Computed values

Within HSE06, tetragonal B2 Ba1 O5 Sr1 (I4/mcm) is found to have a computed E_g (direct) of 5.64 eV.
tetragonal Ba8 H2 O1 Sb4 (I4/mmm) was studied in HSE06, where its computed E_g (direct) equals 1.14 eV.
monoclinic Hf1 Li2 O3 (C2/c) was studied in HSE06, where its computed E_g (direct) equals 6.10 eV.
Within HSE06, zabuyelite (Li2CO3) is found to have a computed E_g (direct) of 7.33 eV. When it is measured, the optical gap is 7.5 eV (roughly, between 7.1 and 7.6 eV by the onset's assumed shape, at 295 K, by reflection electron energy loss spectroscopy).
Within HSE06, tetragonal B2 O6 Th1 Zn1 (I-42d) is found to have a computed E_g (direct) of 5.98 eV.
Within r²SCANh, tetragonal Be2 Co1 S3 (I-4m2) is found to have a computed E_g (direct) of 2.54 eV and a calculated density of 3.04 g/cm3.
diaspore (AlO(OH)) was studied in HSE06, where its computed E_g (direct) equals 7.64 eV.
Within HSE06, LiF (P63/mmc) is found to have a computed E_g (direct) of 11.51 eV. In the lab, LiF (NaCl structure, Fm-3m) shows a band gap of 13.6 eV.
Within r2SCAN, trigonal As4 Ca2 Fe1 Mg3 (P3m1) is found to have a computed E_g (direct) of 0.59 eV.
Within HSE06, tetragonal Al1 Ba1 Ca1 F7 (P-421m) is found to have a computed E_g (direct) of 7.96 eV.
tetragonal Ba3 O5 Si1 (I4/mcm) was studied in HSE06, where its computed E_g (direct) equals 5.04 eV.
tetragonal ordered Cs0.5Li0.5Cl (P4/nmm) was studied in HSE06, where its computed E_g (direct) equals 6.72 eV.
Within HSE06, Ra4Sb2O (I4mm) is found to have a computed E_g (direct) of 1.21 eV.
LiFeO2 (P-4n2) was studied in r²SCAN+U, where its computed E_g (direct) equals 1.82 eV.